Simulation summary

r2SCAN+D3(BJ) run on C14H12F4Br2N2 in P2_1/c, No. 14 (remark: doubtful: the cell isn't fully relaxed) finished: volume = 11.0 Å³ per atom
r2SCAN+rVV10 run on Au4 Pb1 in I4/mmm, No. 139 (remark: doubtful: it includes the strain energy of another functional's geometry) finished: formation energy = 0.24 eV per atom
SG4 run on Cu5 Ni1 Zn2 in Pmmm, No. 47 finished: density of states within about 0.2 eV of the Fermi level = 0.371 states/eV per atom
DFT-LDA run on MgMn2Al5 in I4/mmm finished: net magnetic moment = 0.00 μB per atom
GGA-PBEsol run on Ge1 Ta1 V1 in I4/mmm, No. 139 finished: density of states within about 0.2 eV of the Fermi level = 0.596 states/eV per atom
PET-OMAD-S (machine-learned potential) run on Sb1 Zn2 Zr1 in I-4m2, No. 119 (remark: without LO-TO splitting) finished: highest zone-center phonon frequency = 205 cm⁻¹
TASK run on C6H11F6N2P in P2_1/c, No. 14, at 2 gigapascals finished: mean electron effective mass = 4.24 electron masses
HSEsol run on LiFeHfZrO6 in R3 finished: largest spin moment on one atom = 4.231 μB
r2SCAN meta-GGA run on B2 Bi5 Ga2 In1 in R3m, No. 160, +3.6% equibiaxial strain in (0001), other strain components zero finished: density of states within about 0.2 eV of the Fermi level = 0.181 states/eV per atom, mean in-plane stress, positive in tension = 3.300 GPa
PET-OMat-S (machine-learned potential) run on Ag2 Gd1 In1 in P4/mmm, No. 123, P4/mmm ordering, 33% unlike pairs finished: energy relative to the Fm-3m order = 154.7 meV/atom
CHGNet 0.3.0 (machine-learned potential) run on lonsdaleite (C) finished: bulk modulus = 343 GPa [experimental value: C (diamond, Fd-3m): bulk modulus = 443 GPa (polycrystal, CVD diamond)]
r2SCAN meta-GGA run on rock-salt YS in Fm-3m finished: density = 4.761 g/cm³, mean distance to the nearest neighbour = 2.763 Å, lattice constant a = 5.526 Å, mean distance from the S site to its 6 nearest neighbours = 2.763 Å [experimental value: density = 4.95 g/cm³ (cubic, theoretical density), a = 5.466 Å]
MACE-MPA-0 (machine-learned potential) run on Bi2 O1 Zn4 in I4/mmm, No. 139 finished: lowest optical phonon at the zone centre (negative if imaginary) = -53.03 cm⁻¹
GGA-PBEsol run on As2 Cd1 Cu2 Sr1 in P-3m1, No. 164 finished: volume = 19.1 Å³ per atom
PET-MAD-S 1.6 (machine-learned potential) run on Ba2 Lu2 O5 in P4/mmm, No. 123, at 20 gigapascals finished: elastic constant C44 = 45.54 GPa, Poisson's ratio (Hill average) = 0.346, longitudinal speed of sound in a polycrystal = 5.378 km/s, transverse speed of sound in a polycrystal = 2.609 km/s, elastic Debye temperature = 357.3 K
HSE06 hybrid DFT run on Al5 As4 Bi1 in I-4, No. 82 finished: volume = 24.4 Å³ per atom
SevenNet-l3i5 (machine-learned potential) run on Ag2 Ge3 Hg1 Yb3 in Ima2, No. 46 finished: volume = 22.0 Å³ per atom
HISS run on Co2 Ni2 Ru1 Si10 in R3m, No. 160 finished: computed band gap = 0.00 eV
PET-MAD-S 1.6 (machine-learned potential) run on ordered Ta0.5Nb0.5Pd3 in P-6m2, No. 187, +2% (11-20) biaxial strain finished: energy relative to the unstrained cell = 12.02 meV/atom, mean in-plane stress, positive in tension = 6.165 GPa
HSE06 hybrid DFT run on Lu6 O12 W1 in R-3, No. 148 finished: computed band gap = 4.25 eV
PET-OMAD-S (machine-learned potential) run on Nb2 S2 Se1 Te1 in Pm, No. 6 (remark: doubtful: it includes the strain energy of another functional's geometry) finished: formation energy = -0.89 eV per atom
rSCAN run on Ga2 Ge1 N1 in P6_3/mmc, No. 194, at 3 gigapascals finished: density of states within about 0.2 eV of the Fermi level = 0.307 states/eV per atom
HSE06 hybrid DFT run on r-BS in R-3m finished: computed smallest direct gap = 4.306 eV
HISS run on C4 Ta1 Ti2 V3 in P-3m1, No. 164 (remark: doubtful: the cell isn't fully relaxed) finished: net magnetic moment = 0.31 μB per atom
r2SCAN meta-GGA run on pyrochlore Ca2Ta2O7, +1% (001) biaxial strain finished: mean electron effective mass = 0.71 electron masses
GGA-PBEsol run on Au1 Na1 Se2 Te1 in C2/c, No. 15 finished: mean electron effective mass = 0.30 electron masses
PET-OMat-S (machine-learned potential) run on Fe1 Mn1 Ni5 Pt1 in Amm2, No. 38 finished: volume = 11.9 Å³ per atom
HISS run on As1 F5 Fr2 O1 in I4mm, No. 107, uniaxial strain ∥ [110]: -1.6% finished: computed band gap = 6.11 eV
rVV10 run on S4 Se2 Sn2 V1 in C2/m, No. 12, in the unit cell of TaSn2S4Se2 finished: density of states within about 0.2 eV of the Fermi level = 0.599 states/eV per atom, spin polarisation near the Fermi level = 53.09 %, largest spin moment on one atom = 1.065 μB
PET-OMat-S+D3(BJ) (machine-learned potential) run on C5H4N2O2 in P2_1/m, No. 11, at 3 gigapascals (remark: without LO-TO splitting) finished: highest zone-center phonon frequency = 3246 cm⁻¹
r2SCAN+D3(BJ) run on Ga2STe2 in C2/m finished: mean distance from the Ga site to its first shell of neighbours = 2.207 Å
DSH+SOC run on Cs2CaZn2S4 in C2/m finished: computed band gap = 4.50 eV